Calculated properties

crystal	space group	system	theory	remark	result	experiment
KLi2P	No. 166	-	PET-OMat-S (machine-learned potential)	without LO-TO splitting	highest Γ-point phonon frequency 451 cm-1	-
MgVRu2	P4/mmm	-	PBEsol	-	calculated bandgap energy 0.00 eV	-
SiGeN2O	No. 1	-0.75% biaxial strain in the (001) plane	HSE06	-	longest Si–X distance (X = first-shell neighbor) 1.745 Å; out-of-plane strain normal to (001) 0.325 %	-
Ru3Al5	No. 187	-	optB86b-vdW	-	cell volume per atom 14.6 Å^3/atom	-
TiAl4	R-3m	-	r²SCAN+SOC	-	cell volume per atom 16.4 Å^3/atom	-
In2GaN3	No. 164	+1% biaxial strain in the (0001) plane	PBEsol	-	cell volume per atom 11.7 Å^3/atom	-
ZrSnSe4	No. 10	-	r²SCAN+D3(BJ)	-	mass density 5.581 g/cm3; mean nearest-neighbour distance 2.687 Å; unit cell dimension a 6.165 Å; length of lattice vector b 3.795 Å; unit-cell edge length c 6.690 Å; conventional unit-cell parameter β 91.85 degrees	-
Ga5P4Sb	Cm	-	N12	-	enthalpy of formation -0.34 eV atom⁻¹	-
HgP2	No. 33	+0.75% uniaxial strain along [001]	r²SCAN	-	strain energy per atom 0.268 meV/atom; longitudinal stress in uniaxial tension (+) or compression (−) 0.494 GPa	-
FrAgCuPo2	No. 119	-	PET-MAD-S 1.6 (machine-learned potential)	doubtful: it relaxed to a cell whose proportions differ from the given one's by over 8%	compression modulus 28 GPa	-
lithium auride	No. 129	4 + 4 superlattice	r²SCAN	-	DOS within ~0.4 eV of E_F 0.298 states/eV per atom	-
ordered Mg0.5Zn0.5SiP2	No. 82	-	HSE06	-	effective mass of electrons 0.33 m_e	-
K4ZnSb2	No. 166	-	r²SCAN	-	unit cell dimension a 6.002 Å; unit-cell edge length c 28.82 Å; mass density 2.578 g/cm3; mean nearest-neighbour distance 3.108 Å; avg. NN distance (Sb) 2.472 Å	-
potassium aluminate	No. 194	-	r²SCAN	-	cell volume per atom 11.1 Å^3/atom	KAlO2 (Pbca): volume = 14.35 Å³/atom (diffraction)
CoNi2In2	No. 156	-	PBEsol+DMFT	-	largest persistent d-electron local moment in the paramagnet 0.580 μ_B; maximum equal-time d-shell moment 1.484 μ_B; ratio of the quasiparticle effective mass to the band mass 1.904	-
Cu6MgAl	Fm-3m	-	HSE06	-	cell volume per atom 12.9 Å^3/atom	-